Simulation summary

| Crystal | Symmetry | Case | lab value | Method | Remark | Result |
|---|---|---|---|---|---|---|
| ditantalum pentoxide (Ta2O5) | Pmm2 | +1% uniaxial strain along [001], other dimensions held | - | GGA-PBEsol | - | CBM effective mass 0.57 m_0 |
| Pt3Zn3SiSn | Amm2 | - | - | PET-OMAD-S (machine-learned potential) | - | bulk elastic modulus 140 GPa |
| MgZnO2 | C2/m | +3% biaxial strain in the (001) plane | Mg0.5Zn0.5O (alloy): band gap 4.5 eV (film, metastable solid solution) | HSE06@PBE | - | computed band gap 3.74 eV |
| BaFe2V2O8 | P1 | - | - | PBE+U | - | magnetic moment per atom 0.61 Bohr magnetons per atom |
| GdCuAs2 | P4/nmm | - | - | GGA-PBE | - | magnetic moment per atom 1.73 Bohr magnetons per atom |
| zinc-blende copper monochloride | F-43m | - | highest zone-centre phonon 173 cm⁻¹ (single crystal, 80 K, Raman) | GGA-PBE | without LO-TO splitting | ω_max(Γ) 133 1/cm |
| PtCuIn | F-43m | - | - | MACE-MPA-0 (machine-learned potential) | - | bulk elastic modulus 104 GPa |
| Fe6CdGe6 | Cmcm | - | - | GGA-PBE | - | V/N 14.1 Å^3/atom |
| Sr2ZrHfO6 | Pmm2 | - | - | MACE-MPA-0 (machine-learned potential) | - | G_VRH 60.00 GPa; E_VRH 157.8 GPa; Voigt-Reuss-Hill Poisson ratio ν_VRH 0.315; isotropic aggregate VP 5.997 km s⁻¹; transverse acoustic velocity vT in polycrystalline form 3.119 km s⁻¹; θD from elastic constants 425.5 K |
| ZnTe | F-43m | +2% biaxial strain in the (001) plane | - | r²SCAN | - | strain energy per atom 4.635 meV per atom; average in-plane stress (σxx + σyy)/2 (tensile > 0) 1.248 GPa |
| CuSn3O4 | P4mm | at 3 GPa | - | rev-vdW-DF2 | - | V/N 15.5 Å^3/atom |
| Co2AuIn2 | P3m1 | - | - | r²SCAN | - | density of states within about 0.2 eV of the Fermi energy 0.617 states/eV per atom; near-EF spin polarization -39.31 %; largest local spin magnetic moment μ_spin 1.607 μ_B |
| InSbSTe2 | R3m | - | - | PBE+D3(BJ) | - | lowest ω_opt(Γ) (< 0 if imaginary) 40.80 1/cm |
| silicon(IV) oxide (SiO2) | I41/amd | -2.4% uniaxial strain along [100], other dimensions held | - | non-SCC DFTB (tight binding) | - | lowest ω_opt(Γ) (< 0 if imaginary) 382.8 1/cm |
| SnGeBi4Se8 | - | 2D slab, +2.4% biaxial strain in its plane | - | r²SCAN | - | strain energy per atom 6.832 meV per atom; average in-plane stress σ2D (+ tensile, − compressive) 2.244 N/m |
| cobalt ditelluride (CoTe2) | - | 2D slab, +1% biaxial strain in its plane | - | PET-OMAD-S (machine-learned potential) | - | strain energy per atom 1.088 meV per atom; average in-plane stress σ2D (+ tensile, − compressive) 0.443 N/m |
| Sr3Fe2MoO9 | C2/m | - | - | r²SCAN | - | largest local spin magnetic moment μ_spin 4.060 μ_B |
| MoSeTe | R3m | - | - | GW (G₀W₀@PBE) | - | computed band gap 0.81 eV |
| CsCl-type rubidium bromide | - | +0.75% uniaxial strain along [110] | - | GGA-PBE | - | strain energy per atom 0.088 meV per atom; longitudinal stress in uniaxial tension (+) or compression (−) 0.103 GPa |
| Li3NO4 | Pnma | - | - | GGA-PBE | - | lowest ω_opt(Γ) (< 0 if imaginary) 97.63 1/cm |
| La5Si3 | I4/mcm | +1.2% shear strain between [100] and [001] | - | PET-MAD-S 1.6 (machine-learned potential) | - | strain energy per atom 0.376 meV per atom; shear component of the stress tensor 0.345 GPa |
| platinum manganese (MnPt) | P4/mmm | - | - | revPBE | not the ground state | magnetic moment per atom 2.14 Bohr magnetons per atom |
| NaLaZr2O6 | P4/mmm | at 4 GPa | - | GGA-PBE | - | V/N 13.8 Å^3/atom |
| Ge4S2SeTe | Pm | +2% biaxial strain in the (001) plane | - | rSCAN | - | CBM effective mass 0.25 m_0 |
| CoCu2Sn | Pmmn | - | - | PET-OMat-S (machine-learned potential) | - | lowest ω_opt(Γ) (< 0 if imaginary) 66.64 1/cm |
| In4AlPAs4 | Cm | - | - | PET-OMAD-S (machine-learned potential) | - | ΔHf -0.24 eV atom⁻¹ |
| LiBi | P4/mmm | at 1 GPa | - | CHGNet 0.3.0 (machine-learned potential) | without LO-TO splitting | ω_max(Γ) 138 1/cm |
| Ge3Si5 | P3m1 | -1% biaxial strain in the (0001) plane | - | DFT-LDA | - | V/N 20.0 Å^3/atom |
| Sr3Al2Sn2 | Immm | +4.5% biaxial strain in the (001) plane | unstrained Sr3Al2Sn2 (Immm): volume 31.21 Å³/atom (diffraction) | MACE-MPA-0 (machine-learned potential) | - | V/N 33.7 Å^3/atom |
| YGaN2 | R-3m | - | - | GGA-PBEsol | - | CBM effective mass 0.40 m_0 |
| ScInN2 | I41/amd | - | - | PET-MAD-S 1.6+D3(BJ) (machine-learned potential) | - | θD from elastic constants 627.9 K |
| KLiNb2Se4 | P-3m1 | +1% uniaxial strain along [11-20] | - | SevenNet-0 (machine-learned potential) | - | V/N 20.9 Å^3/atom |